First-principles data

AlYLaCd (F-43m) | r2SCAN-L | mean density of states in a window of roughly ±0.2 eV centred on E_F: 0.758 states/eV per atom | average Fermi velocity: 3.127 10⁵ m/s
Ti3TaIr2 (Cmmm) | HSE | mean density of states in a window of roughly ±0.2 eV centred on E_F: 0.365 states/eV per atom
Au2TaScCa (I-4m2) | HISS | mean density of states in a window of roughly ±0.2 eV centred on E_F: 0.829 states/eV per atom
Ag2CdSnS4 (Pm) | PET-OMat-S (machine-learned potential) | softest optical mode frequency at q = 0 (negative if unstable): 24.72 cm-1
Ti2Nb (Fd-3m) | SevenNet-l3i5 (machine-learned potential) | enthalpy of formation: 0.11 eV atom⁻¹
PtTiZr2 (P4/mmm), at the lattice parameters of Zr2TiNi | r²SCAN (remark: without LO-TO splitting) | highest phonon wavenumber at q = 0 (without LO–TO splitting): 273 cm-1
Au2Zr (I4/mmm), at the lattice parameters of NbAu2 | GGA-PBEsol | softest optical mode frequency at q = 0 (negative if unstable): 89.52 cm-1
MnAl2 (P6/mmm) | GGA-PBEsol (remark: not the ground state) | mean density of states in a window of roughly ±0.2 eV centred on E_F: 0.630 states/eV per atom | average Fermi velocity: 3.283 10⁵ m/s | DOS spin polarization near E_F: -13.41 % | largest on-site spin moment: 1.698 μ_B
Cd4HgSeTe4 (I-4) | Stillinger-Weber (force field) | compression modulus: 45 GPa
InGaAs2 (P4/nmm) | HSE (remark: doubtful) | mean density of states in a window of roughly ±0.4 eV centred on E_F: 0.322 states/eV per atom
LiKTe (P-6m2) | GGA-PBEsol | static dielectric constant: 8.3
Bi2Sb4O8Te (P-1) | HSE | enthalpy of formation: -1.06 eV atom⁻¹
BI3 (P63/m), 2 GPa | HSE06+D3 | calculated lowest direct bandgap: 3.474 eV
NiIrBa2O6 (Fm-3m) | r²SCAN | total magnetic moment per atom: 0.50 μ_B/atom
LuNaO2 (R3m) | r²SCAN | calculated energy band gap: 4.11 eV
Mg3Te2S (Cm) | r2SCAN+D3(BJ) | enthalpy of formation: -1.13 eV atom⁻¹
InN, uniaxial [11-20] strain of -2.4% | DFT-LDA | volume per atom: 15.0 Å³ per atom [measured: unstrained InN (P63mc): volume 15.39 Å³/atom (diffraction)]
WLa2N4 (Fddd) | PET-MAD-S 1.6+D3(BJ) (machine-learned potential) | volume per atom: 16.8 Å³ per atom
bulk Janus 3R-MoSSe, (0001) in-plane biaxial strain of -1.5% | PBEsol+DMFT | largest long-lived d-shell local moment in the paramagnetic state: 0.029 μ_B | largest instantaneous d-shell moment m_inst: 1.735 μ_B
Sc2HfInC (P4/mmm) | HISS+SOC | softest optical mode frequency at q = 0 (negative if unstable): 129.9 cm-1
AlCuAg (P-3m1), at the lattice parameters of PtCuAl | GGA-PBEsol | calculated energy band gap: 0.00 eV
PbSrSO6 (P312) | r²SCAN | enthalpy of formation: -1.44 eV atom⁻¹
Ir7Mo (Fm-3m) | HSEsol | compression modulus: 413 GPa
AlAgTe2 (R-3m) | DFT-LDA | ρ_0λ within the basal plane: 22.75 10⁻¹⁶ Ω m² | ρλ product along [001]: 19.78 10⁻¹⁶ Ω m²
Zn2CdSe2Te (P3m1) | r²SCAN | volume per atom: 26.6 Å³ per atom
Sn2ZrS2Se4 (P3m1), +2.4% [0001] uniaxial strain, lateral dimensions fixed | HSE06+D3(BJ) | calculated lowest direct bandgap: 1.540 eV | E(ε) − E(0): 1.714 meV per atom | uniaxial stress (tension positive): 0.917 GPa
InIr2Mg (Fm-3m) | PET-OMAD-S (machine-learned potential) | compression modulus: 175 GPa
TiSi3C4 (Pmm2) | SevenNet-l3i5 (machine-learned potential) | softest optical mode frequency at q = 0 (negative if unstable): 162.3 cm-1
Pb4CdMgS2Se4 (Cm) | rSCAN | volume per atom: 27.6 Å³ per atom
CdK2F6 (Fm-3m) | HSE | volume per atom: 16.8 Å³ per atom
V5Ta (P-3m1) | r²SCAN (remark: doubtful) | basal-plane resistivity due to electron-phonon scattering at 300 K: 47.91 μΩ·cm | phonon-limited resistivity along the c axis at 300 K: 40.31 μΩ·cm | EPC constant λ: 1.567 | 300 K electron mean free path: 1.309 nm
Zr2CoIr3In2 (C222) | r2SCAN+rVV10 | volume per atom: 16.5 Å³ per atom